First-principles data

Mg5MnV2O8 (#24) was studied in r2SCAN+U, where its largest atom-resolved magnetic moment equals 4.17 μ_B, its saturation magnetisation μ_0M_s equals 0.00 T and its E(lowest non-FM order) − E(FM) equals -142 meV per magnetic atom.
LuCr4Si2 (#58) (double counting: fixed, bands: r2scan, kelvin: 600) was studied in r2SCAN+DMFT at 600 K with a fixed double counting, where its smaller of the magnetic-ion shares of the valence and conduction band edge states in DMFT, taken as 0 when no gap exists or a wide band sets it equals 0.00 %.
CoPdZrO6 (#162) was studied in r2SCAN+U, where its net spin moment equals 0.00 μB/atom.
Within r2SCAN+U, CuO (#15) is found to have a largest atom-resolved magnetic moment of 0.65 μ_B, a saturation magnetisation μ_0M_s of 0.00 T and an E(lowest non-FM order) − E(FM) of -68 meV per magnetic atom. In experiments on CuO (monoclinic tenorite, AF1 collinear AFM phase, C2/c), the ordered moment is 0.68 μB (for Cu, neutron diffraction).